Computed values

Within BEEF-vdW, LiCoC4O4 [I-4m2, tetragonal] (remark: doubtful: it includes the strain energy of another functional's geometry) is found to have an E_form of -0.8 eV per atom.
CsNaBr2 [P4/nmm, tetragonal] was studied in PET-OMAD-S (machine-learned potential), where its E_form equals -1.7 eV per atom.
ScAuIn5 [P4/mmm, tetragonal] was studied in r2SCAN+SOC (remark: doubtful: it includes the strain energy of another functional's geometry), where its E_form equals -0.3 eV per atom.
Within WC, PbAl2SnO6 [Amm2] (remark: doubtful: it includes the strain energy of another functional's geometry) is found to have an E_form of -2.1 eV per atom.
Within GGA-PBEsol, Hf3Co2Cu3 [P-62m, hexagonal] is found to have an E_form of -0.3 eV per atom.
Within r2SCAN meta-GGA, CaInI3 [R3m, rhombohedral] is found to have an E_form of -1.4 eV per atom.
CaBeZn2S4 [I-42m, tetragonal] was studied in PET-OMat-S (machine-learned potential), where its E_form equals -1.1 eV per atom.
SnGe3Pb6 [I-4m2] was studied in MS1, where its E_form equals 0.2 eV per atom.
Experimentally, LaSb (Fm-3m) has a formation enthalpy of -261.1 kJ/mol (300 K, direct-reaction isoperibol calorimetry). Within DFT-LDA, LaSb [P4/mmm, tetragonal] is found to have an E_form of -1.0 eV per atom.
VMn2 [Fd-3m, cubic] was studied in r2SCAN meta-GGA, where its E_form equals 0.2 eV per atom.
CrCo2PdN [P4/mmm] was studied in PET-OMat-S (machine-learned potential), where its E_form equals -0.1 eV per atom.
Cu2SnSe2Te [Imm2, orthorhombic] was studied in MACE-MPA-0 (machine-learned potential), where its E_form equals -0.2 eV per atom.